According to r²SCAN+D3(BJ)-ATM, LuFrO2 (space group P6_3/mmc, no. 194) (remark: without LO-TO splitting) has a top zone-centre optical mode of 476 cm-1.
According to DFT (PBEsol), MgSrO2 (space group P3_121, no. 152) (in the BaMgO2 lattice) (remark: without LO-TO splitting) has a top zone-centre optical mode of 557 cm-1.
According to MACE-MPA-0 (machine-learned potential), ordered MgGe0.5Si0.5P2 (space group I-4, no. 82) (remark: without LO-TO splitting) has a top zone-centre optical mode of 400 cm-1.
At the DFT (PBEsol) level, ordered In0.5Al0.5GaO3 (space group Cm, no. 8) (remark: without LO-TO splitting) shows a top zone-centre optical mode of 728 cm-1.
According to DFT (PBEsol), TaO (space group R-3m) (on the lattice of VO) (remark: without LO-TO splitting) has a top zone-centre optical mode of 717 cm-1.
As measured, unstrained InVO4 (Cmcm) has a highest zone-centre phonon of 918 cm⁻¹ (Raman). According to DFT (PBEsol), indium orthovanadate (InVO4) (space group Cmcm, no. 63) (under biaxial strain of +1.5% in the (100) plane) (remark: without LO-TO splitting) has a top zone-centre optical mode of 926 cm-1.
At the optB88-vdW level, 1T-PtSe2 (space group P-3m1) (+2.25% shear strain between [11-20] and [0001]) (remark: without LO-TO splitting) shows a top zone-centre optical mode of 216 cm-1.
According to r2SCAN meta-GGA, Sc2OSeF2 (space group R-3m, no. 166) (in the Lu2OSeF2 lattice) (remark: without LO-TO splitting) has a top zone-centre optical mode of 607 cm-1.
According to PET-MAD-S 1.6 (machine-learned potential), mercuric silicofluoride (HgSiF6) (space group R-3, no. 148) (remark: without LO-TO splitting) has a top zone-centre optical mode of 684 cm-1.
When unstrained CdTe (F-43m) is measured, the highest zone-centre phonon is 141 cm⁻¹ (Raman scattering). According to HSE06 hybrid DFT, hexagonal cadmium(II) telluride (+1% axial strain along [0001] at fixed cross-section) (remark: without LO-TO splitting) has a top zone-centre optical mode of 137 cm-1.
At the r2SCAN meta-GGA level, Ba2SrMgS4 (space group P2/m) (remark: without LO-TO splitting) shows a top zone-centre optical mode of 270 cm-1.
According to MACE-MPA-0 (machine-learned potential), YLa3As4 (space group Cmmm, no. 65) (remark: without LO-TO splitting) has a top zone-centre optical mode of 172 cm-1.
At the r2SCAN meta-GGA level, ordered InAs0.5P0.25Sb0.25 (space group I-4, no. 82) (under biaxial strain of -1% in the (001) plane) (remark: without LO-TO splitting) shows a top zone-centre optical mode of 300 cm-1.
At the r2SCAN meta-GGA level, ordered KBa0.5Sr0.5I3 (space group R3, no. 146) (under biaxial strain of -1.5% in the (0001) plane) (remark: without LO-TO splitting) shows a top zone-centre optical mode of 122 cm-1.
According to HSE06 hybrid DFT, Al6CuAg (space group Fm-3m, no. 225) (remark: without LO-TO splitting) has a top zone-centre optical mode of 343 cm-1.
According to EAM (force field), Pd7Co (space group Fm-3m, no. 225) (remark: without LO-TO splitting) has a top zone-centre optical mode of 230 cm-1.
According to optPBE-vdW, ZnPtHfMg (space group F-43m, no. 216) (under 10 GPa) (remark: without LO-TO splitting) has a top zone-centre optical mode of 289 cm-1.
At the HSE06 hybrid DFT level, Cs2TeBr4I2 (space group I4/mmm) (remark: without LO-TO splitting) shows a top zone-centre optical mode of 184 cm-1.
At the rVV10 level, NiSe2 (space group P-3m1) (+2.4% biaxial strain in the (0001) plane) (remark: without LO-TO splitting) shows a top zone-centre optical mode of 234 cm-1.
According to DFT (PBEsol), RhMoZr2 (space group P4/mmm, no. 123) (remark: without LO-TO splitting) has a top zone-centre optical mode of 234 cm-1.
At the r2SCAN meta-GGA level, LiPtTi4 (space group P4/mmm, no. 123) (under biaxial strain of -2.4% in the (110) plane) (remark: without LO-TO splitting) shows a top zone-centre optical mode of 416 cm-1.
At the HSE06 hybrid DFT level, AuNb4 (space group Fmmm, no. 69) (remark: without LO-TO splitting) shows a top zone-centre optical mode of 183 cm-1.
According to rVV10, Sb6S3Se2Te4 (space group Cm) (remark: without LO-TO splitting) has a top zone-centre optical mode of 228 cm-1.
At the Stillinger-Weber (force field) level, Zn4SeTe3 (space group Amm2) (remark: without LO-TO splitting) shows a top zone-centre optical mode of 304 cm-1.